Simulation summary

Calculations on MnS [P4₂/mnm, no. 136] (at a pressure of 7.5 GPa) with r2SCAN yield a harmonic average of the effective mass of holes over crystal directions of 0.867 m₀ and a maximum site-projected spin moment of 3.669 Bohr magnetons. As measured, MnS (Fm-3m) at ambient pressure has an ordered moment of 4.54 μB (for Mn, at 4.2 K, by neutron diffraction).
With PBEsol, we obtain for CuSbS₂ [Pnma, no. 62] (at a pressure of 3 GPa) an energy at which optical absorption first reaches 10 per micrometre of 1.420 eV, a reflectivity R(λ = 589 nm) of 50.55 %, a refractive index at 589 nm of 4.679, a k (589 nm) of 2.365, a refractive index at 193 nm of 1.567 and a k (193 nm) of 2.097.
With r2SCAN, we obtain for NaSrHfNbO6 [F-43m] (+2% biaxial strain in the (001) plane) an E_strain of 13.09 meV per atom and a ⟨σ∥⟩ (tension positive) of 7.954 GPa.
With PET-MAD-S 1.6 (machine-learned potential), we obtain for AuZn5 [P-62m] a volume of 14.6 Å³/atom.